DFT results

Ti5MoC6 (space group C2/m) was studied in LDA, where its theoretical electronic band gap equals 0.00 eV. NiCuBC (space group Amm2) was studied in PBEsol, where its theoretical electronic band gap equals 0.00 eV. Within revPBE, Zr2Ti3 (space group R-3m) (remark: doubtful: it includes the strain energy of another functional's geometry) is found to have a formation enthalpy of 0.17 eV atom⁻¹. Ga7P4Sb3 (space group Cm) (Cm order with 48% unlike pairs) was studied in PBE, where its mean atomic volume equals 24.4 Å^3/atom. Within SevenNet-0+D3(BJ) (machine-learned potential), TiSi3O8 (space group R-3m) (50% unlike-species pairs, R-3m ordering) is found to have a mean atomic volume of 18.9 Å^3/atom. Within SevenNet-0 (machine-learned potential), HfZr3C4 (space group Pm-3m) (-1% strain applied along the [111] axis) is found to have an energy difference ΔE with respect to the unstrained lattice of 1.290 meV per atom and an axial stress under uniaxial loading (tensile positive) of -3.159 GPa. Within LDA, Mo2V2S7Se (space group Pm) (-1% strain applied along the [001] axis) is found to have a density of states N(E) averaged over approximately EF ± 0.4 eV of 0.412 states/eV per atom, a maximum spin magnetic moment on a single atom of 0.000 Bohr magnetons and a spin polarization near EF of -15.66 %. LiGaSTe (space group P3m1) was studied in SevenNet-l3i5 (machine-learned potential), where its mean atomic volume equals 21.1 Å^3/atom. molybdenum disilicide (MoSi2) (space group Fm-3m) was studied in PBEsol, where its D(EF) equals 0.749 states/eV per atom, its average Fermi velocity equals 4.287 10⁵ m/s and its energy relative to the P6222 phase equals 866.8 meV per atom. C15 TaCo2 (space group Fd-3m) (+3.6% uniaxial strain along [001]) was studied in PBE, where its mean atomic volume equals 12.9 Å^3/atom. When unstrained TaCo2 (Fd-3m) is measured, the volume is 12.59 Å³/atom (diffraction). Within PBEsol, Li2NaBi (space group Fm-3m) is found to have a formation enthalpy of -0.54 eV atom⁻¹. Within LDA, ScIn2AlN4 (space group P3m1) is found to have a mean atomic volume of 13.6 Å^3/atom. Within LDA, NaMgP (space group P63mc) (under biaxial strain of +1.5% in the (0001) plane) is found to have an energy difference ΔE with respect to the unstrained lattice of 3.896 meV per atom and a half-trace of the in-plane stress tensor (compression negative) of 1.874 GPa. ScNbGe4 (space group F222) was studied in PBE (remark: doubtful: it includes the strain energy of another functional's geometry), where its formation enthalpy equals -0.40 eV atom⁻¹. Within PBEsol, ScPt3 (space group Pm-3m) (lattice parameters set to YPt3 values) (remark: without LO-TO splitting) is found to have a maximum zone-center phonon frequency (no LO-TO splitting) of 188 1/cm. Ru3Ni (space group Immm) (under an applied pressure of 4.5 GPa) was studied in PBE, where its theoretical electronic band gap equals 0.00 eV. A sheet of Fe2AsCl (-0.8% uniaxial strain along a shortest lattice vector) was studied in PBEsol, where its mean NN distance equals 2.404 angstrom, its z_max − z_min of the atomic positions equals 3.413 angstrom, its shortest center-to-vertex distance in the Fe coordination polyhedron equals 2.402 angstrom, its longest Fe bond length in the first coordination shell equals 2.413 angstrom and its in-plane transverse strain equals 0.949 %. Within PET-OMat-S (machine-learned potential), Ga3P2As (space group Cc) (under biaxial strain of -1% in the (001) plane) is found to have an energy difference ΔE with respect to the unstrained lattice of 2.344 meV per atom and a half-trace of the in-plane stress tensor (compression negative) of -1.734 GPa. Within PET-OMAD-S (machine-learned potential), TaNbO5 (space group Pmm2) (-3% strain applied along the [001] axis) (remark: doubtful) is found to have an energy difference ΔE with respect to the unstrained lattice of 15.25 meV per atom and an axial stress under uniaxial loading (tensile positive) of -13.03 GPa. GeSi5N8 (space group Pm) (under biaxial strain of -2% in the (010) plane) was studied in r²SCAN, where its mean atomic volume equals 10.4 Å^3/atom. Within r²SCAN, ThPt2Si2 (space group I4/mmm) (-3.6% biaxial strain in the (100) plane, other dimensions held) (remark: without LO-TO splitting) is found to have a maximum zone-center phonon frequency (no LO-TO splitting) of 505 1/cm. NbHg (space group Pmma) was studied in PBE, where its density of states N(E) averaged over approximately EF ± 0.2 eV equals 0.864 states/eV per atom and its average Fermi velocity equals 3.209 10⁵ m/s. NaLiBa2As2 (space group P-62m) (under biaxial strain of -3% in the (10-10) plane) was studied in HSE06@PBE, where its theoretical lowest direct bandgap equals 1.286 eV. Within rigid-ion Morse (force field), Li8TiO6 (space group P63cm) is found to have a mean atomic volume of 9.8 Å^3/atom.